Simulation summary

| crystal | symmetry | case | observed | functional | result |
|---|---|---|---|---|---|
| K3GaSe3 | P21/c, monoclinic | -3% biaxial strain in the (010) plane | - | GGA-PBE | lattice constant a 7.947 Å; lattice constant b 13.99 Å; lattice constant c 10.24 Å; density 3.128 g/cm³; mean distance to the nearest neighbour 2.774 Å; shortest distance from K to its first shell of neighbours 3.210 Å |
| Gd3CuSnS7 | P63, hexagonal | - | a = 9.8 Å (hexagonal) | PBE+U | lattice constant a 9.873 Å; lattice constant c 6.288 Å |
| Ni2GeSi | P21/m | - | - | GGA-PBEsol | lattice constant a 5.238 Å; lattice constant b 3.372 Å; lattice constant c 11.28 Å; density 7.274 g/cm³; mean distance to the nearest neighbour 2.292 Å; β of the conventional cell 90.08 ° |
| LuYCo4 | F-43m, cubic | no spin | - | GGA-PBE | lattice constant a 7.053 Å; density 9.460 g/cm³; mean distance to the nearest neighbour 2.633 Å |
| ZrTaSiGe | Pmmm, orthorhombic | at 12 GPa | - | GGA-PBE | lattice constant a 3.715 Å; lattice constant b 4.691 Å; lattice constant c 7.481 Å; density 9.500 g/cm³; mean distance to the nearest neighbour 2.628 Å |
| germanium selenide | - | sheet | - | GGA-PBEsol | lattice constant a 3.943 Å; lattice constant b 4.047 Å; mean distance to the nearest neighbour 2.504 Å; height between the outermost atoms 2.650 Å |
| orthorhombic PtSi | Pnma | - | a = 5.595, b = 3.603, c = 5.932 Å (diffraction, on the paper's own axes), density 12.47 g/cm³ (orthorhombic) | GGA-PBE | lattice constant a 5.657 Å; lattice constant b 3.636 Å; lattice constant c 5.978 Å; density 12.06 g/cm³; mean distance to the nearest neighbour 2.437 Å; shortest distance from Pt to another atom 2.437 Å |
| MgCdSi | I-4m2, tetragonal | - | - | GGA-PBEsol | lattice constant a 4.815 Å; lattice constant c 5.577 Å; density 4.233 g/cm³; mean distance to the nearest neighbour 2.782 Å |
| GeSi2C2 | R3m, rhombohedral | at 1.5 GPa | - | rev-vdW-DF2 | lattice constant a 2.883 Å; lattice constant c 52.20 Å; density 4.051 g/cm³; mean distance to the nearest neighbour 1.954 Å; shortest distance from Si to its first shell of neighbours 1.830 Å; longest distance from Si to its first shell of neighbours 2.883 Å |
| Ti2TaCo3 | Cm, monoclinic | -2.4% uniaxial strain along [001] | - | r²SCAN | lattice constant a 11.33 Å; lattice constant b 3.739 Å; lattice constant c 7.548 Å; density 9.423 g/cm³; mean distance to the nearest neighbour 2.447 Å; shortest distance from Co to its first shell of neighbours 2.361 Å |
| Mo2Co | Fm-3m | - | - | GGA-PBEsol | lattice constant a 5.668 Å; density 9.151 g/cm³; mean distance to the nearest neighbour 2.454 Å |
| In4Sn | C2/m, monoclinic | -1.5% biaxial strain in the (001) plane | - | GGA-PBE | lattice constant a 5.537 Å; lattice constant b 3.488 Å; density 7.159 g/cm³; mean distance to the nearest neighbour 3.272 Å; shortest distance from In to its first shell of neighbours 3.272 Å |
| Mn2PBr | Cm, monoclinic | +1% uniaxial strain along [100] | - | GGA-PBE | lattice constant a 6.862 Å; lattice constant b 3.614 Å; lattice constant c 6.475 Å; density 4.581 g/cm³; mean distance to the nearest neighbour 2.404 Å; shortest distance from P to its first shell of neighbours 2.336 Å |
| Ti2ZrMoSi4 | Pm, monoclinic | - | - | GGA-PBE | lattice constant a 5.060 Å; lattice constant b 3.705 Å; lattice constant c 6.575 Å; density 5.326 g/cm³; mean distance to the nearest neighbour 2.506 Å; β of the conventional cell 91.33 ° |
| MgCdZnO3 | P21, monoclinic | +1.5% biaxial strain in the (001) plane | - | r²SCAN | lattice constant a 3.415 Å; lattice constant b 5.036 Å; lattice constant c 9.294 Å; density 5.287 g/cm³; mean distance to the nearest neighbour 2.015 Å; shortest distance from Mg to its first shell of neighbours 1.966 Å |
| Hf2Ti3C5 | R-3m | +1% biaxial strain in the (0001) plane | - | GGA-PBE | lattice constant a 3.198 Å; lattice constant c 38.33 Å; density 8.226 g/cm³; mean distance to the nearest neighbour 2.238 Å; shortest distance from C to its first shell of neighbours 2.214 Å; longest distance from C to its first shell of neighbours 2.293 Å |
| double perovskite Ba2ScNbO6 | - | - | a = 8.234 Å (X-ray powder diffraction) | GGA-PBE | lattice constant a 8.289 Å; density 5.930 g/cm³; mean distance to the nearest neighbour 2.207 Å |
| Sr2TiRuO6 | I4/m, tetragonal | +1.5% uniaxial strain along [001] | - | GGA-PBEsol | lattice constant a 5.480 Å; lattice constant c 7.938 Å; density 5.853 g/cm³; mean distance to the nearest neighbour 2.087 Å; shortest distance from O to its first shell of neighbours 1.937 Å; longest distance from O to its first shell of neighbours 1.988 Å |
| cesium lithium tungstate | I-4, tetragonal | - | - | GGA-PBE | lattice constant a 5.996 Å; lattice constant c 8.394 Å; density 4.266 g/cm³; mean distance to the nearest neighbour 2.023 Å |
| Na3Ni2F7 | I4/mmm, tetragonal | - | - | PBE+U | lattice constant a 3.979 Å; lattice constant c 19.66 Å |
| orthorhombic copper germanium selenide | - | - | a = 5.55 Å (on the paper's own axes), density 5.57 g/cm³ | GGA-PBEsol | lattice constant a 3.987 Å; lattice constant b 11.68 Å; lattice constant c 5.488 Å; density 5.674 g/cm³; mean distance to the nearest neighbour 2.378 Å |
| Zr2SSeTe2 | P3m1, trigonal | - | - | PBE+D3(BJ) | lattice constant a 3.786 Å; lattice constant c 12.54 Å; density 5.854 g/cm³; mean distance to the nearest neighbour 2.708 Å; shortest distance from Te to its first shell of neighbours 2.902 Å; longest distance from Te to its first shell of neighbours 2.913 Å |
| AuInI4 | C2/m, monoclinic | at 2 GPa | - | PBE+D3(BJ) | lattice constant a 13.14 Å; lattice constant b 4.154 Å; lattice constant c 7.148 Å; density 7.087 g/cm³; mean distance to the nearest neighbour 2.917 Å; shortest distance from I to its first shell of neighbours 2.901 Å |
| Fe5Ni3 | Cmmm, orthorhombic | -2.4% biaxial strain in the (100) plane | - | LDA | lattice constant a 4.885 Å; lattice constant b 13.63 Å; lattice constant c 2.346 Å; density 9.681 g/cm³; mean distance to the nearest neighbour 2.346 Å; shortest distance from Fe to its first shell of neighbours 2.346 Å |